| Formula | Symmetry | System | experimental value | Theory | Calculated Eg [eV] |
|---|---|---|---|---|---|
| tetragonal Li6S2Se | I4/mmm | - | - | PBEsol | 2.99 |
| tetragonal NiCu2 | I4/mmm | same cell size and shape as NiAu2 | - | BEEF-vdW | 0.00 |
| orthorhombic BAl2InN3P | Amm2 | - | - | AM05 | 0.23 |
| HfTi3Si2C6 | P3m1 | - | - | PBEsol | 0.70 |
| rhombohedral ordered In0.5Ga0.5N | R-3m | (10-10) in-plane biaxial strain of +0.8% | In0.5Ga0.5N (alloy, wurtzite, P63mc): band gap 1.75 eV (film, 295 K, optical absorption) | r2SCANh | 1.65 |
| BaCaMo4O8 | Amm2 | +2.4% uniaxial strain along [001] | - | HISS+SOC | 0.00 |
| tetragonal LaLuV2O8 | I-4m2 | (001) in-plane biaxial strain of +1% | - | DD-r2SCANH | 5.59 |
| Rb2NaInI4 | P2/m | - | - | r2SCAN | 3.10 |